When rhodochrosite (manganese(II) carbonate) (R-3c, #167) is calculated with vdW-DF3-opt2, the calculated minimum direct band gap is 2.16 eV. In the lab, Cs2AgSbCl6 (Fm-3m) shows a = 10.701 Å (powder X-ray diffraction). We ran r2SCAN meta-GGA on cesium silver antimony chloride double perovskite (Fm-3m, #225) and found that its a is 10.716 Å. Experimentally, Al3F14Na5 (P4/mnc) has a = 7, c = 10.39 Å (chiolite, powder, 298 K, X-ray diffraction). We ran revPBE on Al3F14Na5 (P4/mnc, #128) and found that its a is 7.274 Å and its c-axis length is 10.776 Å. When potassium disilicate (Cc, #9) is calculated with MS2, the a is 16.482 Å, the lattice constant b is 11.251 Å, the c-axis length is 9.964 Å and the angle between the a and c axes is 116.29 deg.